{"formula": "Pd7Cu2", "sg": "C2/m, monoclinic", "xc": "EAM (force field)", "volume per atom [Å³/atom]": 14.2}
{"formula": "ordered AlP0.8Sb0.2", "sg": "Imm2, orthorhombic", "xc": "DFT-PBEsol", "volume per atom [Å³/atom]": 22.0}
{"formula": "Tl2Cu2HfSe4", "sg": "C2/m, monoclinic", "xc": "PET-OMAD-S (machine-learned potential)", "volume per atom [Å³/atom]": 22.2}
{"formula": "Rb2GeClBr3", "sg": "Immm", "xc": "optB88-vdW", "volume per atom [Å³/atom]": 35.1}
{"formula": "Hf4CN3", "sg": "P4/mmm, tetragonal", "xc": "DFT-r2SCAN", "volume per atom [Å³/atom]": 11.8}
{"formula": "TaVMo", "sg": "P4/nmm, tetragonal", "xc": "DFT-PBEsol", "volume per atom [Å³/atom]": 15.3}
{"formula": "Rh6Zn5B", "sg": "Immm, orthorhombic", "xc": "r2SCAN+SOC", "volume per atom [Å³/atom]": 12.7}
{"formula": "IrAg2NiAl4", "sg": "Fmm2, orthorhombic", "xc": "DFT-PBEsol", "volume per atom [Å³/atom]": 14.1}
{"formula": "TlFeSe2", "sg": "C2/m, monoclinic", "xc": "SevenNet-l3i5 (machine-learned potential)", "remark": "not the ground state; doubtful: it relaxed to a cell whose proportions differ from the given one's by over 8%", "volume per atom [Å³/atom]": 27.0, "lab value": "volume 25.75 Å³/atom (diffraction)"}
{"formula": "Ag4Cu3", "sg": "C2/m, monoclinic", "xc": "DFT-r2SCAN", "volume per atom [Å³/atom]": 14.8}
{"formula": "CaAg2SiSe4", "sg": "I222, orthorhombic", "xc": "DFT-HSE06", "volume per atom [Å³/atom]": 24.9}
{"formula": "Ta10Nb", "sg": "C2/m, monoclinic", "xc": "SevenNet-l3i5 (machine-learned potential)", "volume per atom [Å³/atom]": 18.3}
{"formula": "ordered Bi2Se0.5Te2.5", "sg": "P2/m, monoclinic", "xc": "DFT (LDA)", "volume per atom [Å³/atom]": 31.6}
{"formula": "Sr2ScBiO6", "sg": "R-3, rhombohedral", "xc": "DFT-HSE06", "volume per atom [Å³/atom]": 13.7}
{"formula": "Rh2Sn3Pb", "sg": "Fmm2, orthorhombic", "xc": "DFT-HSE06", "volume per atom [Å³/atom]": 20.0}
{"formula": "MnTiVS4", "sg": "Cm, monoclinic", "xc": "DFT-PBEsol", "volume per atom [Å³/atom]": 14.8}
{"formula": "cubic strontium ferrate(IV)", "xc": "MS2", "volume per atom [Å³/atom]": 11.1}
{"formula": "FeCoPd2P2", "sg": "P-4m2, tetragonal", "xc": "DFT-HSE06", "volume per atom [Å³/atom]": 12.3}
{"formula": "Zr3N", "sg": "R-3c, rhombohedral", "xc": "r2SCAN+D3(BJ)-ATM", "volume per atom [Å³/atom]": 18.1}
{"formula": "AuAlSeS", "sg": "Cm", "xc": "HISS", "volume per atom [Å³/atom]": 20.9}
{"formula": "ordered LaIn0.25Ga0.75O3", "sg": "P-1, triclinic", "xc": "SevenNet-l3i5 (machine-learned potential)", "volume per atom [Å³/atom]": 12.8}
{"formula": "BaMgAuSi2", "sg": "F222, orthorhombic", "xc": "DFT-r2SCAN", "volume per atom [Å³/atom]": 21.9}
{"formula": "Sr2Pb4TeSe5", "sg": "C2", "xc": "PET-OMat-S (machine-learned potential)", "volume per atom [Å³/atom]": 31.5}
{"formula": "SrZnO2", "sg": "R-3m", "xc": "DFT-r2SCAN", "volume per atom [Å³/atom]": 18.9, "lab value": "SrZnO2 (Pnma): volume 13.90 Å³/atom (diffraction)"}
{"formula": "Ba3Ca3Mg2", "sg": "C2/m", "xc": "PET-MAD-S 1.6 (machine-learned potential)", "volume per atom [Å³/atom]": 45.2}
{"formula": "TaCo", "sg": "P21/m, monoclinic", "xc": "MACE-MPA-0 (machine-learned potential)", "volume per atom [Å³/atom]": 14.2}
{"formula": "KCdBiCl6", "sg": "P312, trigonal", "xc": "MACE-MPA-0 (machine-learned potential)", "volume per atom [Å³/atom]": 33.4}
{"formula": "ordered W0.5Mo0.5S0.5Se1.5", "sg": "P2/m, monoclinic", "xc": "r2SCAN+D3(BJ)", "volume per atom [Å³/atom]": 19.9}
{"formula": "CaZn", "sg": "R-3m, rhombohedral", "xc": "DFT-r2SCAN", "volume per atom [Å³/atom]": 28.9}
{"formula": "Hf5Bi4", "sg": "I4/m, tetragonal", "xc": "r2SCAN+D3(BJ)", "volume per atom [Å³/atom]": 25.6}
{"formula": "Co5MoSi4", "sg": "P4/mmm, tetragonal", "xc": "DFT-PBEsol", "volume per atom [Å³/atom]": 10.8}
{"formula": "Na2TiF6", "sg": "P-31m", "xc": "DFT-HSE06", "volume per atom [Å³/atom]": 13.1, "lab value": "Na2TiF6 (P-3m1): volume 13.93 Å³/atom (diffraction)"}